Calculated properties

1. Cs2TlBiSe3 (space group P213): r2SCAN+rVV10 bulk modulus 11 GPa
2. Cu6Pt9Co31Ge2 (space group P3m1): r²SCAN bulk modulus 211 GPa
3. Cd2Os2Ti3 (space group I4/mmm): r²SCAN bulk modulus 136 GPa
4. GaSe (gallium selenide) (space group C2/m): r2SCAN+rVV10 bulk modulus 29 GPa [experiment: GaSe (P-6m2): bulk modulus = 34 GPa (give or take 2, by compression)]
5. Sn2Al3Ru8V3 (space group Pm-3m): r2SCAN+rVV10 bulk modulus 248 GPa
6. CrNi7La16O24F16 (space group P-1): r2SCAN+U bulk modulus 106 GPa
7. OsV15B16 (space group P-4m2): r²SCAN bulk modulus 295 GPa
8. LaKO (space group P4/nmm): r²SCAN bulk modulus 13 GPa
9. Nb2Hf7RbN10 (space group R-3m): r²SCAN bulk modulus 226 GPa
10. Sr2N (strontium subnitride) (space group R-3m): r2SCAN+rVV10 bulk modulus 28 GPa [experiment: bulk modulus = 33 GPa (synchrotron powder XRD in a diamond-anvil cell at room temperature)]
11. Cu3AsS4 (space group Pmn21): r²SCAN bulk modulus 82 GPa
12. Re3C2 (space group P63/mmc): r²SCAN bulk modulus 429 GPa